Calculated properties

Calculations on cubic NbN with BLYP yield a Poisson's ratio (Hill average) of 0.331, a longitudinal speed of sound in a polycrystal of 7.280 km/s, a transverse speed of sound in a polycrystal of 3.663 km/s and an elastic Debye temperature of 544.9 K. As measured, NbN (Fm-3m) has a Poisson's ratio of 0.26 (sound velocity) and a Debye temperature of 363 K (calorimetric, heat capacity). As measured, NbN (hexagonal epsilon-NbN, P63/mmc) has a longitudinal speed of sound of 8.77 km/s (ceramic, 300 K, ultrasonic interferometry) and a transverse speed of sound of 4.91 km/s (ceramic, 300 K, ultrasonic interferometry). With LDA (VWN), we obtain for Hf3Zn [Pmm2, no. 25] a density of states within about 0.2 eV of the Fermi level of 0.893 states/eV per atom and a mean Fermi velocity of 2.119 10⁵ m/s.